How well do first-principles methods describe C32H34N2O2S2 (P-1)?

### Volume
| source | value | notes |
|---|---|---|
| r²SCAN+rVV10 | 8.871 Å³/atom | calculated |
| r²SCAN+D3(BJ) | 8.96 Å³/atom | calculated |
| PET-OMat-S+D3(BJ) (machine-learned potential) | 9.079 Å³/atom | calculated |
| lab | 9.44 Å³/atom | 173 K, diffraction |